Within r2SCAN, Cu2ZnSiSeS3 (space group Cm) is found to have an ε_elec from r2SCAN of 7.10. Within r2SCAN, Na2CN2 (space group C2/m) is found to have an ε_elec from r2SCAN of 2.64. monoclinic digallium triselenide was studied in r2SCAN, where its ε_elec from r2SCAN equals 6.94. In experiments on Ga2Se3 (phase not stated), the electronic permittivity is 8.9. Within r2SCAN, Mg₂Ge₃O₈ (space group P6₃mc, hexagonal) is found to have an ε_elec from r2SCAN of 3.35. Within r2SCAN, Ag3AsS4 (space group Pmn21) is found to have an ε_elec from r2SCAN of 7.45. LiGaO2 (space group Pna21) was studied in r2SCAN, where its ε_elec from r2SCAN equals 3.11. Measurements on it find an electronic permittivity of 3.05 (along a). Cu₂ZnSiTeS₃ (space group P1, triclinic) was studied in r2SCAN, where its ε_elec from r2SCAN equals 7.82. Mg2HgZnSe4 (space group I-42m) was studied in r2SCAN, where its ε_elec from r2SCAN equals 5.93. Li₂SrSiSe₄ (space group I4̄2m, tetragonal) was studied in r2SCAN, where its ε_elec from r2SCAN equals 4.94. zinc thiogallate (ZnGa₂S₄) (space group P4̄2m, tetragonal) was studied in r2SCAN, where its ε_elec from r2SCAN equals 5.55. baddeleyite-type hafnia was studied in r2SCAN, where its ε_elec from r2SCAN equals 4.54. As measured, HfO2 (phase not stated) has an electronic permittivity of 4 (refractive index squared). Within r2SCAN, Ag3Bi7S12 (space group C2/m) is found to have an ε_elec from r2SCAN of 13.77. Within r2SCAN, CuHgSeI (space group Pbam, orthorhombic) is found to have an ε_elec from r2SCAN of 7.77. stannite-type Cu₂CdSiTe₄ was studied in r2SCAN, where its ε_elec from r2SCAN equals 10.61. Within r2SCAN, half-Heusler YPdSb (space group F4̄3m, cubic) is found to have an ε_elec from r2SCAN of 15.70. AgCd₂InS₄ (space group I4̄2m, tetragonal) was studied in r2SCAN, where its ε_elec from r2SCAN equals 5.98.